Simulation summary

[DFT-PBEsol] cubic ZrCu₂Zn in Fm3̄m: softest optical mode frequency at q = 0 (negative if unstable) = 136.9 cm^-1
[AM05] Sr3CaS4 in Cmmm: formation energy from the elements = -2.1 eV per atom
[DFT (r2SCAN)] tetragonal NbPd₄ in I4/m: density ρ = 11.29 g/cc, mean nearest-neighbour distance = 2.754 Å, unit-cell edge length a = 6.295 Å, lattice constant c = 3.848 Å, average Pd-site bond length (12 nearest neighbors) = 2.786 Å
[mBJ] tetragonal Zn₂SnSiAs₄ in I4̄2m, +0.8% biaxial strain in the (001) plane: theoretical E_g = 0.6 eV
[hybrid DFT (HSE06)] monoclinic AlGaV₂O₈ in Cm: density ρ = 4.120 g/cc, mean nearest-neighbour distance = 1.751 Å, unit-cell edge length a = 11.78 Å, b = 3.600 Å, lattice constant c = 6.511 Å, conventional unit cell angle β = 107.5 deg
[PBEsol+D3] triclinic Ag₂GaBTeSe₃ in P1: hole effective mass (harmonic mean over directions) = 0.241 mₑ, formation energy referenced to the I4̄ phases of Ag₂GaBSe₄ and Ag₂GaBTe₄ = 0.195 meV/atom
[hybrid DFT (HSE06)] hexagonal TaAuZn₄ in P6/mmm (remark: doubtful: it includes the strain energy of another functional's geometry): formation energy from the elements = 0.0 eV per atom
[DFT (LDA)] trigonal Sr₂MgSe₃ in P3̄m1: formation energy from the elements = -1.8 eV per atom
[TPSS] HfTiMo2 in P4/mmm: V/N = 17 Å³ per atom
[DFT-PBEsol] orthorhombic Sc₃SeTe₂ in Immm: incompressibility = 74 GPa
[optB88-vdW] orthorhombic FrNiH in Cmcm, on the lattice of FrPdH: DOS near E_F (about ±0.2 eV) = 0.704 states/eV per atom
[DFT-PBEsol] cubic ZrCoNiZn in F4̄3m, +1% uniaxial strain along [111]: DOS near E_F (about ±0.2 eV) = 0.832 states/eV per atom, average band velocity magnitude at E_F = 3.110 10⁵ m/s, strain energy E_s = 0.729 meV/atom, σ (uniaxial, tension positive) = 1.816 GPa
[DFT-PBEsol] monoclinic Ba₄P₂IBr in P2/m (remark: without LO-TO splitting): highest phonon wavenumber at q = 0 (without LO–TO splitting) = 225 cm^-1
[DFT-PBEsol] rhombohedral digallium trisulfide in R3̄c (remark: without LO-TO splitting): highest phonon wavenumber at q = 0 (without LO–TO splitting) = 363 cm^-1; vs lab value: Ga2S3 (Cc): highest zone-centre phonon = 411 cm⁻¹ (powder, infrared spectroscopy)
[DFT-PBEsol] tetragonal BaPb₃Sb₂O in I4mm: formation energy from the elements = -0.6 eV per atom
[DFT (LDA)] monoclinic MgO₄ in P2/m: theoretical E_g = 0.0 eV
[r2SCAN+rVV10] tetragonal La₅Ag in P4/mmm, +2% biaxial strain in the (110) plane: V/N = 33 Å³ per atom
[r2SCAN+SOC] cubic Cd₄LaY in F4̄3m: DOS near E_F (about ±0.2 eV) = 0.714 states/eV per atom
[DFT (r2SCAN)] monoclinic CaBiS₂Br in C2/m: effective mass of electrons = 0.41 mₑ
[DFT (r2SCAN)] rhombohedral ordered Rb₀.₈Na₀.₂H in R3̄m: softest optical mode frequency at q = 0 (negative if unstable) = 33.74 cm^-1, orientationally averaged electronic relative permittivity ε_r,∞ = 2.728, polarization-averaged long-wavelength refractive index = 1.651, extraordinary minus ordinary refractive index = 0.001
[rVV10] trigonal BeZn₅S₄Te₂ in P3m1: theoretical smallest direct gap = 0.214 eV
[DFT (r2SCAN)] tetragonal ScTa₂Ga₄ in I4/mmm: formation energy from the elements = -0.4 eV per atom
[hybrid DFT (HSE06)] orthorhombic SrAu₂Zn₂ in Fmmm: theoretical E_g = 0.0 eV
[DFT (r2SCAN)] tetragonal Sr₂Cu in I4/mcm, on the lattice of Sr2Au: mean nearest-neighbour distance = 3.341 Å, average Cu-site bond length (10 nearest neighbors) = 3.408 Å